Calculated properties

When NbSnF₆ (P1̄) is calculated with HSE06+D3, the calculated least direct gap is 2.18 eV and the density is 4.00 g/cm³.

We ran HSE on RuCoBaO₅ (P4₂/mmc) and found that its calculated least direct gap is 2.30 eV.

We ran HSE on orthorhombic-I zirconia and found that its calculated least direct gap is 5.52 eV and its calculated band gap with spin-orbit coupling is 5.38 eV. When ZrO2 (P21/c) is measured, the band gap is 5.5 eV. When ZrO2 (monoclinic, P21/c) is measured, the smallest direct gap is 5.3 eV (electron energy loss spectroscopy).

We ran r²SCAN+rVV10 on AuAg₃K₂Te₃ (C2/m) and found that its calculated least direct gap is 0.26 eV.

When WSnZnSe₅ (C2) is calculated with r²SCAN+rVV10, the calculated least direct gap is 0.56 eV.

When NbSc₂O₅ (P1) is calculated with r²SCAN, the calculated least direct gap is 0.75 eV.

When Hf₂PdO₆ (Pnma) is calculated with HSE, the calculated least direct gap is 3.76 eV and the density is 9.27 g/cm³.

When Sc₂Si₂N₄Se (P4/n) is calculated with r²SCAN+rVV10, the calculated least direct gap is 2.22 eV.

We ran r²SCAN+U on Fe4Ti3O12 (C2/m) and found that its calculated least direct gap is 2.49 eV.

We ran HSE on ScKTe₂ (R3̄m) and found that its calculated least direct gap is 2.24 eV and its calculated band gap with spin-orbit coupling is 1.23 eV.

We ran r²SCAN0 on RaLiCl₃ (Pnma) and found that its calculated least direct gap is 7.70 eV, its density is 4.50 g/cm³ and its energy above competing phases is 12 meV/atom.

We ran HSE on Cr2Se2IBr (Imm2) and found that its calculated least direct gap is 1.82 eV.

When TiO₄S (R3̄m) is calculated with r²SCAN+U+rVV10, the calculated least direct gap is 3.74 eV.

When alpha-boron oxide is calculated with r²SCANh, the calculated least direct gap is 8.62 eV, the density is 2.55 g/cm³ and the energy above competing phases is -1674 meV/atom. Experimentally, it has a density of 2.56 g/cm³ (B2O3-I (hexagonal)).

When Mn₈Ni₇O₂₄ (P3) is calculated with HSE, the calculated least direct gap is 2.38 eV, the density is 5.70 g/cm³ and the energy above competing phases is 56 meV/atom.

When Mg3Be7H20 (P21) is calculated with r²SCANh, the calculated least direct gap is 5.85 eV, the density is 1.01 g/cm³ and the energy above competing phases is 7 meV/atom.

We ran HSE on CsIBr2 (Pnma) and found that its calculated least direct gap is 3.17 eV.

We ran HSE on RuBiO₄ (C2) and found that its calculated least direct gap is 1.97 eV.

We ran HSE on KTcO₅As (C2/c) and found that its calculated least direct gap is 2.50 eV.

We ran HSE on Fe₄MgSrO₈ (P3̄1m) and found that its calculated least direct gap is 4.79 eV and its density is 4.45 g/cm³.

We ran HSE on ordered Hf₀.₂₅Zr₀.₇₅O₂ (P1̄) and found that its calculated least direct gap is 5.35 eV.

We ran r²SCAN on Sr₅GeP₂ (P2₁/c) and found that its calculated least direct gap is 0.72 eV.

We ran r²SCANh on Bi2Ga4O9 (Pbam) and found that its calculated least direct gap is 4.23 eV, its density is 7.20 g/cm³ and its energy above competing phases is -23 meV/atom. In the lab, it shows a band gap of 2.75 eV (powder).

We ran HSE on FeCaN₂ (I4̄2d) and found that its calculated least direct gap is 0.79 eV.